Simulation summary

Ge3HfLa2Rh4 (P-4m2, no. 115) by MACE-MPA-0 (machine-learned potential) => elastic constant C44 34.48 GPa, Poisson's ratio ν_H in the Hill approximation 0.361, longitudinal sound speed in the polycrystalline material 4.190 km s⁻¹, transverse sound velocity v_t of the polycrystalline aggregate 1.952 km s⁻¹, Debye temperature Θ_D from the average sound velocity 242.8 K
Ni2O7V2 (C2/c, no. 15) by r2SCAN (remark: not the ground state) => cell volume per atom 13.0 Å3/atom [experimental value: Ni2O7V2 (P21/c): volume = 11.33 Å³/atom (diffraction)]
CuHf4Mn (P4/mmm, no. 123), +0.5% uniaxial strain along [100] by PBEsol => cell volume per atom 17.7 Å3/atom
PbSr5Te6 (P-31m, no. 162) by PBEsol => Voigt–Reuss–Hill shear modulus 19.88 GPa, VRH Young's modulus 50.47 GPa, elastic constant C11 54.72 GPa, elastic constant C12 27.00 GPa, elastic constant C13 23.63 GPa
CdF3Na (R3c, no. 161), -2% uniaxial strain along [11-20] by HSE06 => calculated VBM–CBM gap 5.53 eV
As4Fe2MoW (Pm, no. 6) by HISS => DOS within ~0.2 eV of E_F 0.370 states/eV per atom, spin polarisation in the vicinity of the Fermi level -5.67 %, largest single-site spin moment (m_max) 3.162 Bohr magnetons
Ag7Pd2SbSn2 (P-3m1, no. 164), at 12 GPa by PBEsol => cell volume per atom 16.3 Å3/atom
PdZn4 (Immm, no. 71) by PET-OMAD-S (machine-learned potential) => Voigt–Reuss–Hill shear modulus 38.89 GPa, VRH Young's modulus 105.0 GPa, Poisson's ratio ν_H in the Hill approximation 0.349, longitudinal sound speed in the polycrystalline material 4.362 km s⁻¹, transverse sound velocity v_t of the polycrystalline aggregate 2.099 km s⁻¹, Debye temperature Θ_D from the average sound velocity 292.6 K